According to DFT (r2SCAN), Ag$_3$SbS$_3$ (P2$_1$/c, monoclinic) has an atomic volume of 22.2 Å3/atom. As measured, Ag3SbS3 (P21/c) has a volume of 21.49 Å³/atom (diffraction). According to r2SCAN+rVV10, TlSe$_2$ (I4/mcm, tetragonal) has an atomic volume of 27.1 Å3/atom. According to r2SCAN+D4, Ho3N2 (P-3m1) has an atomic volume of 17.7 Å3/atom. According to hybrid DFT (HSE06), YAgZrF8 (C2/c) has an atomic volume of 12.9 Å3/atom. At the DFT (r2SCAN) level, MgZn3 (P63/mmc) shows an atomic volume of 15.5 Å3/atom. At the DFT (r2SCAN) level, HfTaV$_2$Re$_2$ (Imm2, orthorhombic) shows an atomic volume of 16.0 Å3/atom. According to r2SCAN+rVV10, Sn8Ga31TcSb16Te7I (Cm, #8) has an atomic volume of 29.0 Å3/atom. At the DFT (r2SCAN) level, Gd$_3$Mg$_2$Si$_3$O$_{11}$N (F222, orthorhombic) shows an atomic volume of 11.3 Å3/atom. According to DFT (r2SCAN), Ru$_2$Al$_2$Ge (I4/mmm, tetragonal) has an atomic volume of 13.7 Å3/atom. According to DFT (r2SCAN), La$_2$WN$_3$ (Immm, orthorhombic) has an atomic volume of 16.0 Å3/atom. At the HSEsol level, Sc24PoTe12S23 (Pmm2) shows an atomic volume of 24.6 Å3/atom. According to r2SCAN+U, infinite-layer BaFeO$_2$ has an atomic volume of 15.8 Å3/atom. According to r2SCAN+rVV10, Sr$_3$Th$_2$Sn$_2$As$_6$ (R-3m, rhombohedral) has an atomic volume of 28.6 Å3/atom. According to DFT (r2SCAN), ReAu$_2$AlSi (P4/nmm, tetragonal) has an atomic volume of 15.1 Å3/atom. At the r2SCAN+rVV10 level, Sr$_3$SnTe$_4$ (R3m, rhombohedral) shows an atomic volume of 36.5 Å3/atom. At the r2SCAN+rVV10 level, Ge$_2$Se$_3$ (Cmc2$_1$, orthorhombic) shows an atomic volume of 25.5 Å3/atom. According to DFT (r2SCAN), Ta$_2$Co$_3$Rh$_3$ (Im-3m, cubic) has an atomic volume of 13.4 Å3/atom. According to DFT (r2SCAN), FeB3 (P21/m) has an atomic volume of 7.3 Å3/atom. According to DFT (r2SCAN), Ti$_6$TaZn$_3$Ga$_{18}$ (P4mm, tetragonal) has an atomic volume of 15.2 Å3/atom. At the DFT (r2SCAN) level, SrCu$_{11}$Cd$_6$AlGe$_5$Te$_{24}$ (P1, triclinic) shows an atomic volume of 29.6 Å3/atom. According to DFT (r2SCAN), Zr2TiO6 (P321) has an atomic volume of 11.8 Å3/atom. According to DFT (r2SCAN), Mg$_4$PI$_5$ (P2$_1$/m, monoclinic) has an atomic volume of 31.9 Å3/atom. At the DFT (r2SCAN) level, Mn$_5$GaB$_2$ (I4/mcm, tetragonal) shows an atomic volume of 10.8 Å3/atom. According to r2SCAN+rVV10, TiSiTe$_4$ (Cmc2$_1$, orthorhombic) has an atomic volume of 27.7 Å3/atom. At the r2SCAN+rVV10 level, (H$_3$O)$_2$SnCl$_6$·8H$_2$O (P2$_1$/c, monoclinic) shows an atomic volume of 11.0 Å3/atom. As measured, (H3O)2SnCl6·8H2O (P21/c) has a volume of 11.61 Å³/atom (diffraction). According to DFT (r2SCAN), chalcopyrite CuGaTe$_2$ has an atomic volume of 27.3 Å3/atom. According to r2SCAN+rVV10, Ba$_2$MnO$_3$I (P4/nmm, tetragonal) has an atomic volume of 20.2 Å3/atom. At the r2SCAN+rVV10 level, Zn$_2$BeTe$_3$ (Imm2, orthorhombic) shows an atomic volume of 26.1 Å3/atom. According to DFT (r2SCAN), TaNi3 (Pmmn) has an atomic volume of 12.0 Å3/atom. Experimentally, TaNi3 (Pmmn) has a volume of 12.34 Å³/atom (diffraction). According to DFT (r2SCAN), Na$_2$GeO$_3$ (Cmc2$_1$, orthorhombic) has an atomic volume of 13.7 Å3/atom. In the lab, it shows a volume of 13.83 Å³/atom (diffraction). At the DFT (r2SCAN) level, Sc$_5$Pt$_9$ZnSn$_4$ (I-4, tetragonal) shows an atomic volume of 18.0 Å3/atom. At the r2SCAN+rVV10 level, Si$_2$O$_3$S (C2/m, monoclinic) shows an atomic volume of 25.6 Å3/atom.